Computed values

CoPtO2 (R-3m) | r²SCAN | shear elastic modulus: 118 GPa | Young's modulus (Y): 308 GPa
Cu13Mg6Co3RhSb3O26 (C2) | r2SCAN+U | phonon mean free path at 50% cumulative lattice thermal conductivity at 300 K (BTE, r2SCAN+U): 116.7 nm | average lattice thermal conductivity of the isotopically pure crystal at 300 K (BTE, r2SCAN+U): 20.03 W/m-K | four-phonon contribution to the total scattering rate of heat-carrying phonons at 300 K (BTE, r2SCAN+U): 11.9 % | r2SCAN+U lattice thermal conductivity at 300 K for a grain size of 50 nm, normalized to the bulk value: 38 %
CaYZnGaAs2O2 (R3m) | HSE06 | electron Fermi-surface complexity factor calculated with the HSE06 hybrid functional: 6 | HSE06 electron effective mass along the lightest direction: 0.10 mₑ | minimum same-k energy spacing from the lowest conduction band to the next near the conduction band minimum in HSE06: 1.07 eV | assured Fermi surface complexity factor for electrons from HSE06: 6 | assured HSE06 electron DOS effective mass: 0.47 mₑ | minimum vertical separation between the two lowest conduction bands near the CBM (HSE06, up to 5 eV): 1.07 eV
vanadium carbide (VC) (P63/mmc) | r2SCAN+rVV10 | mean atomic volume: 9 Å^3/atom [expt.: VC (Fm-3m): volume = 9.14 Å³/atom (diffraction)]
GeW2O6 (Pbcn) | r2SCAN+U | mean atomic volume: 11 Å^3/atom
Ti3Cu (Pm-3n), (310) surface | PBEsol | E_vac − EF: 3.8 eV
Fe8Co3Pt (I4/mmm) | r²SCAN | bulk modulus K: 200 GPa
Tm3S4 (Cmmm) | r2SCAN+rVV10 | optical transmission window width above the lowest-energy plasmon: 1.61 eV | hyperbolic window width ΔE: 0.27 eV | chroma C*: 14 | lightness L*: 38 | a* (CIE 1976 L*a*b*): -4 | CIELAB yellow-blue coordinate b*: -13
Na2IrTaO6 (P21/c) | r²SCAN | enthalpy of formation: -2.0 eV atom⁻¹
GaAl4N5 (R3m) | r²SCAN | enthalpy of formation: -1.4 eV atom⁻¹
Cu2Au2TiS4 (P42/mcm) | TASK | calculated direct–fundamental bandgap difference (TASK): 0.09 eV
cubic zinc peroxide | r2SCANh, of the electrons alone, at long wavelengths | refractive index anisotropy (Δn): 0.000 | refractive index: 1.884
RbBiO2 (C2/c) | HSE06 | calculated energy gap: 3.0 eV
SnO (P31c), (11-22) surface | r2SCAN+rVV10 | surface energy γ: 0.5 J m-2
MnNi4Be3 (P4/mmm), (110) facet | r²SCAN | surface energy γ: 2.5 J m-2
molybdenum trioxide (MoO3) (P2/c) | r2SCAN+U | calculated density: 4.43 g/cm³ | energy above the lowest-energy combination of other phases: -37 meV/atom [expt.: MoO3 (Pnma): density = 4.69 g/cm³ (298 K)]